Computed values

1. Hf₃Sn₃N₈ (R3̄m, rhombohedral): PET-OMat-S (machine-learned potential) cell volume per atom 13.6 Å3/atom
2. Hf₃Zr₂C₅ (R3̄m, rhombohedral), uniaxial strain ε = +2% along [0001]: PBEsol cell volume per atom 12.6 Å3/atom
3. silicon dioxide (Ima2, orthorhombic): non-SCC DFTB (tight binding) cell volume per atom 16.8 Å3/atom [experimental value: SiO2 (P3121): volume = 12.56 Å³/atom (diffraction)]
4. Si₂GeSn (R3m, rhombohedral), uniaxial strain ε = +2.4% along [11̄00]: GFN1-xTB (tight binding) lowest optical phonon frequency at Γ (imaginary shown as negative) 41.47 1/cm
5. Na5LiSe6 (P-62m), +0.8% uniaxial strain along [001]: LDA average DOS within approximately ±0.4 eV of the Fermi level 0.313 states/eV per atom
6. rock-salt LaSb (Fm-3m), -1% biaxial strain in the (001) plane: PBE density ρ 6.284 g cm⁻³, nearest-neighbor distance averaged over all atoms 3.240 Å, shortest bond length from Sb to its first coordination sphere 3.240 Å, longest Sb bond length in the first coordination shell 3.281 Å, out-of-plane strain ε_⊥ for the (001) orientation 0.238 %
7. rutile germanium oxide, under an applied pressure of 3 GPa: PBEsol+D3(BJ) lowest optical phonon frequency at Γ (imaginary shown as negative) 128.2 1/cm
8. In₂AlN₃ (Cmc2₁, orthorhombic), +3% (001) biaxial strain: PBE cell volume per atom 14.5 Å3/atom